fenaksite (KNaFeSi4O10): theory against experiment

Volume: calculated: r2SCAN+U 13.76 Å³/atom | expt.: 13.80 Å³/atom (diffraction); 13.89 Å³/atom (diffraction); 13.68 Å³/atom (diffraction)
Density: calculated: r2SCAN+U 2.77 g/cm³ | expt.: 2.78 g/cm³ (fenaksite, calculated from X-ray cell, natural sample)